{"compound": "IrCuSn₄ intermetallic", "space_group": "P4/mmm", "method": "DFT (r2SCAN)", "V/N [Å^3/atom]": 21.7}
{"compound": "CuHg₂AlSeS₃", "space_group": "Cm", "method": "DFT (r2SCAN)", "V/N [Å^3/atom]": 22.7}
{"compound": "YPdCd4", "space_group": "F-43m", "method": "PET-MAD-S 1.6 (machine-learned potential)", "V/N [Å^3/atom]": 20.9}
{"compound": "NiCN₂", "space_group": "P6̄m2", "method": "DFT (PBEsol)", "V/N [Å^3/atom]": 9.3, "observed": "NiCN2 (P63/mmc): volume = 9.98 Å³/atom (293 K, diffraction)"}
{"compound": "CaZnSn intermetallic", "space_group": "P6₃/mmc", "method": "DFT (r2SCAN)", "V/N [Å^3/atom]": 25.1, "observed": "CaZnSn (P63mc): volume = 23.86 Å³/atom (diffraction)"}
{"compound": "Mg₂LaYPd₂Si₄", "space_group": "C222", "method": "HISS", "V/N [Å^3/atom]": 18.5}
{"compound": "Hf4PdAl", "space_group": "I422", "method": "AM05", "V/N [Å^3/atom]": 19.3}
{"compound": "Zr2TiSSe5", "space_group": "Cm", "system": "at 2 GPa", "method": "DFT (LDA)", "V/N [Å^3/atom]": 21.1}
{"compound": "Zr₃S₄Te₂", "space_group": "P3m1", "system": "-3% biaxial strain in the (0001) plane", "method": "rVV10", "V/N [Å^3/atom]": 24.7}
{"compound": "CdSc₃Ag₂ intermetallic", "space_group": "P4/mmm", "method": "TPSS", "V/N [Å^3/atom]": 20.5}
{"compound": "Pt9Al2Sn", "space_group": "P-3m1", "method": "PET-OMat-S (machine-learned potential)", "V/N [Å^3/atom]": 15.6}
{"compound": "AgNCO", "space_group": "P2₁/m", "method": "r2SCAN+D3(BJ)-ATM", "V/N [Å^3/atom]": 14.4, "observed": "volume = 14.89 Å³/atom (diffraction)"}